DFT results

Na4LiF5 (I4/mmm) by DFT-PBE (remark: doubtful) => hole mass (harmonic mean over directions) 4.105 m_e
Hg2MnAlO5 (Ima2) by PBE+U => formation energy -1.67 eV per atom
Nb2SeTe3, freestanding sheet, uniaxial Δa/a0 = -0.8%, with a the shortest lattice vector by WC => density of states within about 0.2 eV of the Fermi level 0.912 states/eV per atom
CdSnO2, freestanding sheet by DFT (LDA) (remark: doubtful) => ionization potential 5.07 eV
TiCo3O6 (R3) by DFT-PBEsol => largest spin moment on one atom 2.314 μB
YHfC4 (Pmmm), (001) biaxial strain, ε = -0.5% by DFT-PBEsol => longest distance from Y to its first shell of neighbours 2.914 Å, strain normal to the (001) plane 0.145 %
SnBeS2 (P-6m2) by r2SCAN+rVV10+SOC => mean electron effective mass 1.00 electron masses
In2GaN2As (P3m1) by PET-OMat-S (machine-learned potential) => bulk modulus 87 GPa
Pt2NiCu3 (P-3m1), (0001) biaxial strain, ε∥ = +2%, ε⊥ = 0 by MACE-MPA-0 (machine-learned potential) => energy relative to the unstrained cell 13.62 meV/atom, mean in-plane stress, positive in tension 7.671 GPa
La2SbO2 (I4/mmm) by DFT-PBEsol => formation energy -2.77 eV per atom
Ga4Al2As5Sb (Pm) by PET-MAD-S 1.6 (machine-learned potential) => lowest optical phonon at the zone centre (negative if imaginary) 53.36 cm⁻¹
CsGeI3 (R3m), (11-20) biaxial strain, ε = -0.5% by HSE06@PBE => calculated smallest direct gap 1.014 eV [lab value: unstrained CsGeI3 (R3m): band gap 1.6 eV]